Simulation summary

CoCuAl (Imma), pressure: 12 GPa by GGA-PBE => volume 11.9 Å³/atom
LaAuAl3 (I4mm) by MACE-MPA-0 (machine-learned potential) => volume 21.0 Å³/atom
B1 InN by PBE+D3(BJ) => volume 12.7 Å³/atom; vs lab value: InN (P63mc): volume 15.39 Å³/atom (diffraction)
SiPt (I-4m2) by GGA-PBE => volume 15.9 Å³/atom; vs lab value: SiPt (Pnma): volume 14.79 Å³/atom (diffraction)
ordered Ta1.5Nb0.5O5 (Pm) by SevenNet-l3i5 (machine-learned potential) => volume 14.3 Å³/atom
InGaAlP3 (P63mc) by PET-OMat-S (machine-learned potential) => volume 22.7 Å³/atom
CoPtAl2 (P4/mmm) by GGA-PBEsol => volume 12.8 Å³/atom
Ba2SnTiO6 (P4/mmm) by rigid-ion Morse (force field) => volume 13.4 Å³/atom
Pb2SbVO6 (Pmm2) by MACE-MPA-0 (machine-learned potential) => volume 15.6 Å³/atom
Ta2Nb2MoC5 (R-3m), (0001)-plane biaxial strain: +2% by GGA-PBE => volume 11.3 Å³/atom
SrSn3O4 (Cm) by rev-vdW-DF2 => volume 17.8 Å³/atom
Ni2CuInSb (P3m1) by GGA-PBEsol => volume 15.6 Å³/atom
LiRhIn2 (Fm-3m) by GGA-PBEsol => volume 16.6 Å³/atom
SiCO4 (P21) by PBE+D3 => volume 10.0 Å³/atom
ordered InSe0.75S0.25 (P-6m2) by PET-OMAD-S+D3(BJ) (machine-learned potential) => volume 26.8 Å³/atom
Y2ScAlO6 (P-6m2), +0.5% biaxial strain in the (0001) plane by MACE-MPA-0 (machine-learned potential) => volume 13.0 Å³/atom